monoclinic Ba2SnGeO6 (P21) | DFT-LDA | hole mass (harmonic mean over directions): 3.508 m_e
triclinic NbV3Se10 (P1) | DFT-LDA | density of states within about 0.4 eV of the Fermi level: 0.687 states/eV per atom
cubic Cs3TeO4F (P-43m) | r2SCAN+D4 | formation energy: -1.84 eV per atom
TlBiS2 (R-3m), at 0.5 GPa | r²SCAN | lowest optical phonon at the zone centre (negative if imaginary): 40.56 cm⁻¹
trigonal GaAl2BP4 (P3m1) | HSE | theoretical smallest direct gap: 1.547 eV
rhombohedral BiFeO3 (R3c), +1% biaxial strain in the (10-10) plane | DSH | theoretical smallest direct gap: 4.504 eV | largest spin moment on one atom: 4.336 μB [measured: BiFeO3 (R3c): ordered moment = 3.9 μB (for Fe, give or take 0.2, including the spin that spreads onto neighbouring oxygen, at 5 K, by inelastic neutron scattering, on a single crystal)]
monoclinic Ba4ZnCuO6 (C2/m) | r²SCAN | largest spin moment on one atom: 0.565 μB
Heusler MnCo2Ge | HISS (remark: doubtful; without LO-TO splitting) | highest zone-center phonon frequency: 251 cm⁻¹
monoclinic La2Sr2S3OCl2 (Pm) | MACE-MPA-0 (machine-learned potential) | volume: 37.4 Å³ per atom
monoclinic Ba3Mg2As4 (C2/m), at 3 gigapascals | r2SCAN0 | theoretical band gap: 0.26 eV
trigonal InAlPAs (P3m1), -1.5% strain applied along the [1-100] axis | r²SCAN | energy relative to the unstrained cell: 1.790 meV/atom | uniaxial stress, positive in tension: -1.563 GPa
cubic YPd2Sn (Fm-3m), at 5 gigapascals | PBEsol+SOC | density of states within about 0.2 eV of the Fermi level: 0.510 states/eV per atom | mean Fermi velocity: 5.023 10⁵ m/s
NS (P21/c), at 6 GPa | PET-OMat-S+D3(BJ) (machine-learned potential) | volume: 13.4 Å³ per atom
tetragonal ordered Ba0.25Sr0.75S (P4/mmm) | GW (G0W0@HSE06) | theoretical band gap: 4.18 eV
triclinic NaLiNi2O4 (P-1) | WC (remark: doubtful) | theoretical band gap: 0.00 eV
BaNa2Y (P4/mmm) | r²SCAN | volume: 40.9 Å³ per atom
NbAl3 (P4/mmm) | r²SCAN | density: 4.401 g/cm³ | mean distance to the nearest neighbour: 2.781 Å | lattice constant a: 2.781 Å | lattice constant c: 8.481 Å | mean distance from the Nb site to its 12 nearest neighbours: 2.851 Å [measured: NbAl3 (I4/mmm): density = 4.538 g/cm³ (X-ray)]
hexagonal ZrCuSn (P63mc) | GGA-PBEsol | elastic constant C33: 165.4 GPa | elastic constant C44: 80.64 GPa | Poisson's ratio (Hill average): 0.256 | longitudinal speed of sound in a polycrystal: 5.046 km/s | transverse speed of sound in a polycrystal: 2.888 km/s | elastic Debye temperature: 362.7 K
triclinic MgGaAlSeSTe2 (P1) | r²SCAN | static dielectric constant: 8.8
monoclinic BiSb3S6 (Cm) | HISS | theoretical smallest direct gap: 1.306 eV
trigonal TlSiS3 (P-31m), biaxial ε_∥ = +1.5%, (0001) plane | HSE06+D3(BJ) | theoretical band gap: 0.85 eV
orthorhombic Cu2GeS3 (copper germanium sulfide) (Imm2), -2.25% strain applied along the [010] axis | r²SCAN | lowest optical phonon at the zone centre (negative if imaginary): 68.19 cm⁻¹
B1 beryllium telluride | DFT-LDA | formation energy: 0.11 eV per atom
rhombohedral RuPt2Al4 (R-3m), +1% strain applied along the [0001] axis | GGA-PBEsol | volume: 15.1 Å³ per atom
tetragonal BaLaCu2Ge2 (P4mm) | HSE | elastic constant C33: 43.08 GPa | elastic constant C44: 22.76 GPa | Poisson's ratio (Hill average): 0.232 | longitudinal speed of sound in a polycrystal: 3.472 km/s | transverse speed of sound in a polycrystal: 2.051 km/s | elastic Debye temperature: 234.9 K
monoclinic Sc2Te2Se (Cc), +3% shear deformation between [010] and [001] | evGW0@r2SCAN | theoretical smallest direct gap: 1.869 eV
monoclinic AgZnInSe3 (Cm) | GGA-PBEsol (remark: without LO-TO splitting) | highest zone-center phonon frequency: 227 cm⁻¹
CsAuCdSe2 (Cmme), -1.5% biaxial strain in the (001) plane | GGA-PBEsol | volume: 29.5 Å³ per atom
monoclinic ScSbO4 (P21/c) | G0W0+BSE | refractive index at 589 nm with excitons: 1.977
rhombohedral Sb2Se2Te (R-3m) | DFT-LDA | theoretical band gap: 0.29 eV
monoclinic K2GeSeTe (P21/m) | GGA-PBEsol | mean electron effective mass: 0.30 electron masses
rhombohedral Cd4Hg3S6Se (R3m), at 1 gigapascals | PET-MAD-S 1.6+D3(BJ) (machine-learned potential) (remark: without LO-TO splitting) | highest zone-center phonon frequency: 305 cm⁻¹